{"compound": "TaNbCN", "space_group": "R3m", "system": "Zr substituting for Nb, 1 in 7", "method": "r2SCAN", "remark": "doubtful: it includes the strain energy of another functional's geometry", "substitution energy E_sub [eV]": -1.58}
{"compound": "hexagonal lithium iodide", "system": "substitutional selenium on the iodine site (Se_I), 1 of 18 replaced", "method": "PBE", "calculated largest Eg near the Fermi energy [eV]": 3.806, "calculated gap between the highest occupied and lowest unoccupied levels [eV]": 0.430, "observed": "LiI (P63mc): optical gap = 6.12 eV (film, exciton spectrum)"}
{"compound": "TaTe4 (tantalum tetratelluride)", "space_group": "P4/mcc", "method": "PBE0", "calculated band gap [eV]": 0.00, "observed": "band gap = 0 eV (metallic, no gap)"}
{"compound": "FeNbSe4", "space_group": "P-6m2", "method": "PBEsol", "density of states within about 0.4 eV of the Fermi energy [states/eV per atom]": 0.608, "spin polarisation near the Fermi level [%]": -5.14, "maximum site-projected spin moment [μB]": 2.044}